{"compound": "Al1 In1 O6 Sc2", "space_group": "P6̄m2, no. 187", "method": "DFT (LDA)", "remark": "doubtful: it includes the strain energy of another functional's geometry", "ΔEf [eV atom⁻¹]": -3.13}
{"compound": "Al1 Ni1", "space_group": "R3̄m, no. 166", "method": "DFT-PBEsol", "density of states within about 0.2 eV of the Fermi energy [states/eV per atom]": 0.403, "⟨vF⟩ [10⁵ m/s]": 6.307}
{"compound": "As2 Ga6 P3 Sb1", "space_group": "P1, no. 1", "system": "in the unit cell of In₆P₃As₂Sb", "method": "DFT (LDA)", "calculated band gap [eV]": 0.00}
{"compound": "Ge2 Ta1 Ti1", "space_group": "P4/mmm, no. 123", "method": "DFT-PBEsol", "lowest zone-center optical phonon frequency (negative if imaginary) [cm^-1]": 100.0}
{"compound": "Ba1 K2 Si4", "space_group": "Ima2, no. 46", "system": "+0.75% isotropic strain within the (001) plane", "method": "DFT-PBE", "strain energy Es [meV per atom]": 0.351, "average in-plane stress (tensile positive) [GPa]": 0.238}
{"compound": "I2 K2 Na2 O1", "space_group": "I4/mmm, no. 139", "method": "DFT-PBEsol", "volume per atom [Å^3/atom]": 30.1}
{"compound": "Fe1 La1 O6 Sr2", "space_group": "R3̄, no. 148", "method": "PBEsol+U", "max. atomic spin moment ms [Bohr magnetons]": 2.863}
{"compound": "GeSiCSn", "space_group": "Pmm2", "method": "DFT-PBE", "ΔEf [eV atom⁻¹]": 0.42}
{"compound": "SnBi2Te4", "system": "sheet", "method": "DFT-PBEsol", "remark": "without LO-TO splitting", "top zone-centre optical mode [cm^-1]": 146}
{"compound": "CoCu4In", "space_group": "Cmc21", "method": "DFT-PBE", "ΔEf [eV atom⁻¹]": 0.17}
{"compound": "kesterite-type Cu₂ZnGeTe₄", "method": "DFT-r2SCAN", "volume per atom [Å^3/atom]": 27.2}
{"compound": "Cu3Au-type MnPt₃", "system": "under an applied pressure of 6 GPa", "method": "SevenNet-l3i5 (machine-learned potential)", "volume per atom [Å^3/atom]": 14.8, "experiment": "MnPt3 (Pm-3m) at ambient pressure: volume 14.83 Å³/atom (diffraction)"}
{"compound": "rhombohedral GeSe", "method": "DFT-r2SCAN", "remark": "doubtful: it includes the strain energy of another functional's geometry", "ΔEf [eV atom⁻¹]": -0.17, "experiment": "GeSe (Pnma): formation enthalpy -0.26066 eV/atom (298.15 K)"}
{"compound": "Si2 Sn1 Sr1", "space_group": "P4/mmm, no. 123", "system": "under an applied pressure of 0.5 GPa", "method": "DFT-PBE", "density of states within about 0.2 eV of the Fermi energy [states/eV per atom]": 0.400}
{"compound": "B4 N3 P1", "space_group": "P6̄m2, no. 187", "method": "GFN1-xTB (tight binding)", "remark": "doubtful: it relaxed to a cell whose proportions differ from the given one's by over 8%", "volume per atom [Å^3/atom]": 10.5}
{"compound": "Li1 Mn1 Sb2", "space_group": "P4/nmm, no. 129", "method": "AM05", "remark": "doubtful", "density of states within about 0.2 eV of the Fermi energy [states/eV per atom]": 0.612}